Within DFT-PBEsol, tetragonal Co4 Ga3 Pb1 (P4/mmm) is found to have a total magnetic moment per atom of 0.10 Bohr magnetons per atom.
Within DFT (r2SCAN), rock-salt NaCl (Fm-3m) (+1.5% biaxial strain in the (110) plane) is found to have an atomic volume of 22.0 Å3/atom. Measurements on unstrained NaCl (Fm-3m) find a volume of 21.99 Å³/atom (293 K, diffraction).
Within MACE-MPA-0 (machine-learned potential), ZrNb2SiC4 (P3m1) is found to have an elastic stiffness constant C44 of 37.00 GPa, a νH of 0.385, a longitudinal acoustic velocity (polycrystalline average) of 6.316 km/s, a vt (polycrystal) of 2.735 km/s and an elastic Debye temperature θD of 384.1 K.
monoclinic Ni1 S4 Zr2 (Cm) (ε_[010] = -3%, uniaxial) was studied in DFT-PBEsol, where its strain energy equals 8.294 meV per atom and its uniaxial stress σ (positive in tension) equals -4.763 GPa.